Yb3Ge8 (P-1): theory against experiment

Volume. Calculations give 21.25 Å³/atom with DFT (r2SCAN). In the lab it is 21.10 Å³/atom (diffraction).